Simulation summary

Within r2SCAN, Pd11Ag24Po in Cm, monoclinic is found to have a cell volume per atom of 16.8 Å^3/atom.
Within r2SCAN, a (100)-oriented NaLaNi4In4 surface in P2/m, monoclinic (remark: on the Na side of (100), C next to In and Ni, O to In and Na) is found to have a dissociative adsorption barrier of gas-phase CO (r2SCAN) of 0.47 eV, a dissociation barrier of adsorbed CO (r2SCAN) of 1.61 eV and a r²SCAN transition state energy for dissociative chemisorption of CO of 0.47 eV.
a (100)-oriented ordered Sn0.1Si0.9 surface in I-4, tetragonal was studied in r2SCAN (remark: may be polar), where its specific surface energy equals 1.47 J/m2.
Within r2SCAN+U+rVV10, Cu2Si2O5 in P21/c is found to have a K0 of 30 GPa.
Within r2SCAN+rVV10, the (001) surface of Tl3LuInAlCl18 in P21212 is found to have a VBM depth below vacuum (semi-local functional) of 8.61 eV and an electron affinity χ from a semilocal functional of 6.97 eV.
Within r2SCAN, RbSr3Ge2Ta2O12 in Pn-3m, cubic is found to have a cell volume per atom of 12.1 Å^3/atom.
The (10-11) surface of YNi3B2 in P6/mmm (no spin) was studied in r2SCAN, where its work function φ equals 3.86 eV.
Within r2SCAN, Ta2Nb2C3As2 in P-3m1, trigonal is found to have a formation enthalpy of -0.53 eV/atom.
La2HfO5 in Pnma, orthorhombic was studied in r2SCAN, where its cell volume per atom equals 15.5 Å^3/atom.
Within r2SCAN, K6Na3Al3H4F14 in Immm is found to have a formation enthalpy of -2.77 eV/atom.
Within r2SCAN, Zr10Te11 in R3m is found to have a formation enthalpy of -1.02 eV/atom.
In experiments on NbB2 (P6/mmm), the formation enthalpy is -180 kJ/mol (give or take 0.016, one of five measurements, from −0.60 to −0.85 eV, at 298 K). hexagonal niobium diboride (NM calculation) was studied in r2SCAN, where its formation enthalpy equals -0.75 eV/atom.
Ta9Nb2Pb in P4/nmm (no spin) was studied in r2SCAN, where its formation enthalpy equals 0.04 eV/atom.
a (112)-oriented ZrPt5Si surface in P4/mmm, tetragonal was studied in r2SCAN, where its work function φ equals 5.21 eV.
Within r2SCAN, a (100)-oriented Rh4Zr3Te4 surface in I-42m, tetragonal is found to have a ΔE_ads of undissociated H2 at the r²SCAN level of -0.71 eV.
Mo3As in P4/nmm, tetragonal was studied in r2SCAN, where its K0 equals 170 GPa.
Within r2SCAN, V2AsSe in P-6m2, hexagonal is found to have a volumetric mass density of 6.05 g/cc, an energy relative to competing phases of 64 meV atom⁻¹ and a cohesive energy per atom of 4.48 eV/atom.
In2Zr6C3S6 in P-31m, trigonal was studied in r2SCAN, where its K0 equals 64 GPa.
Measurements on CdGa2O4 (Fd-3m) find a band gap of 3.5 eV (powder, diffuse reflectance). Within r2SCAN, CdGa2O4 (cadmium gallate) in R-3m, rhombohedral is found to have a calculated band gap of 0.85 eV.
Within r2SCAN, Y2AlCr2F15 in R-3c is found to have a formation enthalpy of -3.77 eV/atom.
As measured, BAs (cubic (zinc blende), F-43m) has a band gap of 1.82 eV (single crystal, 300 K, UV-visible absorption). BAs (boron arsenide) in P63mc, hexagonal was studied in HSE06+D3, where its calculated band gap equals 1.87 eV.
Within HSEsol, Mg27PtSe26 in F-43m, cubic is found to have a calculated fundamental gap including spin–orbit effects of 3.48 eV, a volumetric mass density of 3.45 g/cc and an energy relative to competing phases of 78 meV atom⁻¹.
Within r2SCAN, Re3Pt4 in P63/m, hexagonal is found to have a magnetic moment of 0.00 μB/atom.
Within r2SCAN, Lu5MgAl5SiO18 in Cm, monoclinic is found to have a cell volume per atom of 10.9 Å^3/atom.